Crystal	Symmetry	System	Theory	Remark	Result	experiment
cubic scandium nitride	-	-	rev-vdW-DF2	-	bulk modulus K 208 GPa	bulk modulus 221 GPa (powder, synchrotron XRD in a diamond anvil cell to 53.9 GPa)
Bi1 Ni3 Sb1 Sn2	Pm, monoclinic	2:2 superlattice	r2SCAN meta-GGA	doubtful: it includes the strain energy of another functional's geometry	formation enthalpy -0.1 eV/atom	-
Ga1 In1 Sb2	P$\bar{4}$m2, tetragonal	3:3 superlattice	GGA-PBE	doubtful	G$_{VRH}$ 17.36 GPa; Hill-averaged Young's modulus 45.53 GPa; polycrystalline Poisson's ratio ν (Hill average) 0.312; empirically predicted hardness H$_V$ 2.621 GPa; longitudinal wave velocity of the polycrystalline aggregate 3.444 km/s; v$_t$ (polycrystal) 1.802 km/s	-
SnSb2Se2Te2	-	sheet, two layers, turned 180°, Te over Se	HSE06@PBE	doubtful	conduction band minimum below the vacuum level 4.7 eV	-
Hf1 S1 Te1	C2/m, monoclinic	-	rev-vdW-DF2	-	formation enthalpy -1.2 eV/atom	-
VNbAsP	Imm2	-	GGA-PBEsol	-	D$_{calc}$ 6.887 g cm⁻³; mean nearest-neighbour distance 2.444 Å; cell parameter a 3.251 Å; unit-cell parameter b 3.348 Å; c 11.06 Å; mean nearest-neighbour (NN) distance of vanadium for a coordination number of 6 2.456 Å	-
B1 In1 N1 Sb1	R3m, rhombohedral	-	PET-OMat-S (machine-learned potential)	-	formation enthalpy 0.1 eV/atom	-
YBiO2Cl2	P4mm	1 + 1 superlattice	DFT-LDA	-	D$_{calc}$ 6.648 g cm⁻³; mean nearest-neighbour distance 2.486 Å; cell parameter a 3.834 Å; c 6.812 Å; mean nearest-neighbour (NN) distance of yttrium for a coordination number of 4 2.251 Å; mean nearest-neighbour (NN) distance of bismuth for a coordination number of 4 2.264 Å	-
Br1 P1 Zn2	-	freestanding sheet, bilayer, 180° twist, Br on top of P	revPBE+D3(BJ)	doubtful	VBM depth below vacuum 4.2 eV	-
Mn6InGaC2	Fm-3m	1 + 1 superlattice	DFT-LDA	-	DOS near E$_F$ (about ±0.4 eV) 0.969 states/eV per atom; spin polarization near the Fermi level -15.60 %; maximum site-projected spin moment 1.236 μB	-
SnBiSbTe4	-	sheet, two layers, turned 180°, Te over a deeper Te	GGA-PBEsol	doubtful	VBM depth below vacuum 4.8 eV	-
Ag2InSn	P2/c	4 + 4 superlattice	GGA-PBE	-	DOS near E$_F$ (about ±0.4 eV) 0.333 states/eV per atom	-
Mg2 S1 Se2 Te1 Zn2	Fmm2, orthorhombic	1:1 superlattice	GGA-PBE	-	average volume per atom 26 Å³ per atom	-
Al2 As2 Sc2 Ta1 V1	Pm, monoclinic	2:2 superlattice	GGA-PBEsol	-	DOS near E$_F$ (about ±0.4 eV) 0.487 states/eV per atom	-
In2Te3	-	sheet, two layers, parallel, Te over In	PBE+D3(BJ)	-	cell parameter a 4.221 Å; mean nearest-neighbour distance 2.927 Å; distance between the outermost atomic planes 16.70 Å; centre-to-centre interlayer spacing 9.732 Å	-
Ge1 Si1	I$\bar{4}$m2, tetragonal	3:3 superlattice	GFN1-xTB (tight binding)	-	average volume per atom 23 Å³ per atom	-
In3 Mg3 Si2	Pm, monoclinic	-	GGA-PBE	-	mean nearest-neighbour (NN) distance of silicon for a coordination number of 9 2.909 Å	-
NiPdAgSn	P4/mmm	2 + 2 superlattice	GGA-PBEsol	-	DOS near E$_F$ (about ±0.4 eV) 0.486 states/eV per atom	-
Ga1 In1 Se1 Te1	-	freestanding sheet, bilayer, 180° twist, Te on top of Se	PBE+D3(BJ)	doubtful	VBM depth below vacuum 5.7 eV	-
GaSe (gallium selenide)	-	freestanding sheet, bilayer, 180° twist, Se above a hollow site	PBE+D3(BJ)	-	conduction band minimum below the vacuum level 4.0 eV	-
Ge1 Sb2 Se4	-	freestanding sheet, parallel-stacked bilayer with Se directly above non-interfacial Se	rev-vdW-DF2	doubtful	WF 5.8 eV	-
ScVAl2Sb2	F222	-	GGA-PBE	-	formation enthalpy -0.2 eV/atom	-
Ga1 In3 S2 Te2	P3m1, trigonal	-	PET-OMat-S+D3(BJ) (machine-learned potential)	-	second-order elastic constant C$_{44}$ 8.87 GPa; maximum phonon frequency at Γ (simulation cell) 259.9 cm^-1; polycrystalline Poisson's ratio ν (Hill average) 0.285	-
TiNbC	P3m1	-	vdW-DF-cx	-	DOS near E$_F$ (about ±0.4 eV) 0.800 states/eV per atom	-
S1 Se1 Sr1	Cmmm, orthorhombic	1:1 superlattice	GGA-PBEsol	-	m$_h$* (harmonic average over directions) 0.738 m0	-
Cd1 Mg1 O2	Cm, monoclinic	-	GGA-PBE	-	formation enthalpy -1.8 eV/atom	-
O4 Ti1 W1	P$\bar{4}$2$_1$m, tetragonal	2:2 superlattice	PBE+D3(BJ)-ATM	-	DOS near E$_F$ (about ±0.4 eV) 0.509 states/eV per atom	-
Ge1 Si1 Ti1	F222, orthorhombic	-	revPBE	-	DOS near E$_F$ (about ±0.4 eV) 0.376 states/eV per atom	-
S1 Se1 Zr1	-	freestanding sheet, bilayer, 180° twist, S on top of Zr	PET-OMAD-S+D3(BJ) (machine-learned potential)	-	interlayer binding energy of the bilayer 0.635 J m-2	-
Cl2 Li2 N2 Nb1 Ta1	P$\bar{6}$m2, hexagonal	3:3 superlattice	GGA-PBEsol	-	D$_{calc}$ 6.067 g cm⁻³; mean nearest-neighbour distance 2.228 Å; cell parameter a 3.050 Å; c 39.41 Å; mean nearest-neighbour (NN) distance of niobium for a coordination number of 6 2.418 Å; mean nearest-neighbour (NN) distance of tantalum for a coordination number of 6 2.295 Å	-
Cd2 S1 Se1 Te1 Zn1	Pmn2$_1$, orthorhombic	2:2 superlattice	SevenNet-0 (machine-learned potential)	-	G$_{VRH}$ 13.87 GPa; Hill-averaged Young's modulus 37.70 GPa; polycrystalline Poisson's ratio ν (Hill average) 0.359; longitudinal wave velocity of the polycrystalline aggregate 3.497 km/s; v$_t$ (polycrystal) 1.642 km/s; Debye temperature derived from elastic moduli 180.2 K	-
Al1 As1 Ga1 N1	Pmm2, orthorhombic	-	GGA-PBE	-	DOS near E$_F$ (about ±0.4 eV) 0.149 states/eV per atom	-